DFT results

At the rigid-ion Morse (force field) level, Mg3ZnO4 (Pmmm) (-2.4% biaxial strain in the (001) plane) shows an energy relative to the unstrained cell of 12.40 meV/atom and a mean in-plane stress, positive in tension of -9.084 GPa. According to r2SCAN, MoGeSi (Imm2) (on the lattice of TiGeSi) has a density of states within about 0.2 eV of the Fermi level of 0.336 states/eV per atom, a mean Fermi velocity of 4.519 10⁵ m/s, a Drude plasma energy (mean over directions) of 3.714 eV and a resistivity times mean free path, ρλ (mean over directions) of 17.89 10⁻¹⁶ Ω m². According to optB88-vdW, TaMo$_{3}$ (P2/m) has a formation energy of -0.09 eV/atom. According to HSE06, AgLiHgSiTe$_{4}$ (I-4) has a formation energy of -0.38 eV/atom. When BiF3 (cubic, Fm-3m) is measured, the refractive index is 1.74 (at 589 nm). According to PBEsol, BiF$_{3}$ (Cmcm) has a mean electronic relative permittivity of 3.693 and a long-wavelength refractive index (mean over directions) of 1.922. In experiments on unstrained TiPd (Pm-3m), the volume is 16.08 Å³/atom (diffraction). According to PET-MAD-S 1.6 (machine-learned potential), B19 TiPd (+1.2% biaxial strain in the (100) plane) has a volume of 15.6 Å³/atom. At the r2SCAN level, TlInS (Cmcm) shows a formation energy of -0.45 eV/atom. According to MS2, RbMg$_{4}$Sb$_{3}$ (P4/mmm) (at 4 GPa) has a theoretical band gap of 0.56 eV. At the BEEF-vdW level, TeAsBr (P3m1) shows a shear modulus (Hill average) of 9.67 GPa, a Young's modulus (Hill average) of 23.33 GPa, an elastic constant C11 of 58.14 GPa, an elastic constant C12 of 13.05 GPa and an elastic constant C13 of 3.71 GPa. According to MS-PBEl, La2AgCuSi2 (P-6m2) has a formation energy of -0.56 eV/atom. According to PBEsol, rhombohedral Na₃MnH₆ (R-3) (-1.2% biaxial strain parallel to (11-20)) has a volume of 10.4 Å³/atom. According to PBEsol, Ba2GaSn (Amm2) (remark: doubtful) has a phonon-limited resistivity at 300 K of 278.1 μΩ cm. At the HSE06 level, ordered Mg$_{0.75}$Hg$_{0.25}$Te (P-43m) (+1.5% uniaxial strain along [001]) (remark: without LO-TO splitting) shows a highest zone-center phonon frequency of 268 cm-1. At the PBEsol level, Sr$_{2}$As (I4/mmm) shows a highest zone-centre vibration of the computed cell of 166.8 cm⁻¹. According to HSE06+BSE, ordered RbMg$_{0.5}$Hg$_{0.5}$F$_{3}$ (Fm-3m) has a binding energy of the lowest direct exciton of 1.716 eV and a refractive index at 589 nm with excitons of 1.637. According to HSE06, ordered Sn$_{0.25}$Si$_{0.25}$Ge$_{0.5}$ (Pmn2$_{1}$) has a theoretical band gap of 0.74 eV.